Computed values

crystal	symmetry	system	method	remark	result	experiment
trigonal ZrSnSSe3	P3m1	-	rVV10	-	theoretical band-gap energy 0.4 eV	-
tetragonal Y6ZnHg3In2	I4mm	-	DFT (LDA)	doubtful: it includes the strain energy of another functional's geometry	ΔE_f -0.6 eV atom⁻¹	-
BaTaNbO6	Cm	+1.5% uniaxial strain along [001]	DFT (r2SCAN)	-	unit-cell edge length a 9.919 Å; b lattice parameter 3.899 Å; c lattice constant 7.979 Å; D_calc 5.907 g/cm³; mean nearest-neighbor separation 1.962 Å; minimum distance from Ba to its nearest neighbors 2.649 Å	-
RuPdZn2	P4/mmm	-	rSCAN	-	mean density of states in a window of roughly ±0.2 eV centred on E_F 0.856 states/eV per atom; mean carrier speed at the Fermi energy 3.507 10⁵ m/s	-
trigonal BAl3N2P2	P3m1	-	MACE-MPA-0 (machine-learned potential)	-	lowest zone-center optical phonon frequency (negative if imaginary) -504.5 1/cm	-
orthorhombic Zr2TiIr2In3	Amm2	-	DFT-PBEsol	-	ΔE_f -0.6 eV atom⁻¹	-
tetragonal SrCa3S4	P4/mmm	-	PET-OMat-S (machine-learned potential)	-	c44 31.11 GPa; polycrystalline Poisson's ratio ν (Hill average) 0.225; longitudinal sound velocity v_l (polycrystalline) 6.051 km/s; transverse sound velocity v_t of the polycrystalline aggregate 3.605 km/s; elastic Debye temperature θ_D 408.6 K	-
tetragonal RuCo3Al4	P4/mmm	-	MACE-MPA-0 (machine-learned potential)	without LO-TO splitting	highest-frequency Γ mode without LO–TO splitting 369 1/cm	-
hexagonal TaAu3	P6_3/mmc	-	DFT-PBEsol	-	ΔE_f 0.0 eV atom⁻¹	-
tetragonal AlInO2	I4mm	uniaxially strained by -2% along [110]	DFT (r2SCAN)	-	static k value 9	-
ZrAlSe	P4/nmm	-	optB88-vdW	-	mean density of states in a window of roughly ±0.2 eV centred on E_F 0.534 states/eV per atom	-
tetragonal Ta2Nb4Mo3W3	I4/mmm	-	WC	-	mean density of states in a window of roughly ±0.4 eV centred on E_F 0.747 states/eV per atom	-
rhombohedral La2Te2S	R-3m	-	HSE06+D3(BJ)	without LO-TO splitting	highest-frequency Γ mode without LO–TO splitting 219 1/cm	-
monoclinic TiSn3Se8	P2/m	uniaxially strained by +1.2% along [100]	r²SCAN+D3(BJ)	-	unit-cell edge length a 6.665 Å; b lattice parameter 3.753 Å; c lattice constant 12.17 Å; D_calc 5.649 g/cm³; mean nearest-neighbor separation 2.655 Å; minimum distance from Se to its nearest neighbors 2.589 Å	-
hexagonal AgCuSn	P-6m2	cell parameters taken from AgCuGa	DFT (r2SCAN)	-	mean density of states in a window of roughly ±0.2 eV centred on E_F 0.222 states/eV per atom; mean carrier speed at the Fermi energy 9.700 10⁵ m/s	-
half-Heusler ZrRhBi	-	(001) plane strained biaxially by +1%	SCAN	-	volume 22 Å^3/atom	-
tetragonal TbRu2B2	I4/mmm	uniaxially strained by -0.5% along [110]	DFT-PBEsol	-	unit-cell edge length a 3.872 Å; c lattice constant 9.211 Å; D_calc 9.205 g/cm³; mean nearest-neighbor separation 2.293 Å; minimum distance from Tb to its nearest neighbors 3.008 Å; maximum first-shell bond length around terbium 3.153 Å	-
tetragonal YSnAs2	P4/mmm	-	hybrid DFT (HSE06)	doubtful	mean density of states in a window of roughly ±0.4 eV centred on E_F 0.279 states/eV per atom	-
rhombohedral Ge7Si3	R3m	-	hybrid DFT (HSE06)	-	volume 22 Å^3/atom	-
tetragonal ZnHfN2	I-42d	(001) plane strained biaxially by +0.8%	r²SCAN+D3(BJ)	-	lowest zone-center optical phonon frequency (negative if imaginary) 138.7 1/cm; relative permittivity ε_r (electronic contribution, averaged over directions) 6.262; n_avg (long-wavelength limit, mean over directions) 2.502; double refraction (n_e − n_o) 0.042	-
monoclinic Al2TeS	C2/m	-	rVV10	-	ΔE_f -0.7 eV atom⁻¹	-
trigonal Mg3Zn2HgS6	P3m1	-	r²SCAN+rVV10	-	ΔE_f -1.2 eV atom⁻¹	-
tetragonal MgPtAl5	P4/mmm	-	MACE-MPA-0 (machine-learned potential)	-	c44 39.18 GPa; polycrystalline Poisson's ratio ν (Hill average) 0.343; longitudinal sound velocity v_l (polycrystalline) 5.348 km/s; transverse sound velocity v_t of the polycrystalline aggregate 2.617 km/s; elastic Debye temperature θ_D 337.2 K	-
HfRu2Sn	Fm-3m	on the lattice of TiRu2Sn	DFT (r2SCAN)	-	mean nearest-neighbor separation 2.707 Å; mean distance d_avg of the 8 nearest atoms from the Hf site 2.707 Å	-
cubic Co3PtN	Pm-3m	-	DFT-PBEsol	-	volume 11 Å^3/atom	-
monoclinic MnRuAs4	P2/m	-	MACE-MPA-0 (machine-learned potential)	-	volume 17 Å^3/atom	-
tetragonal MgYZn2Ga	I-4m2	-	r²SCAN-L	-	ΔE_f -0.4 eV atom⁻¹	-
rhombohedral Sr2AuN	R-3m	-	PET-MAD-S 1.6 (machine-learned potential)	-	ΔE_f -0.7 eV atom⁻¹	-
CaMg2P2	P-3m1	-	r²SCAN+rVV10	-	CBM effective mass 0.41 m₀	-
VRhIn	P4/nmm	-	DFT-PBEsol	-	volume 16 Å^3/atom	-
WP2	Cmc21	-	DFT (r2SCAN)	-	theoretical band-gap energy 0.0 eV	band gap 0 eV (a metal, no gap)
tetragonal W2RuNi	I4/mmm	-	SevenNet-l3i5 (machine-learned potential)	-	lowest zone-center optical phonon frequency (negative if imaginary) 57.14 1/cm	-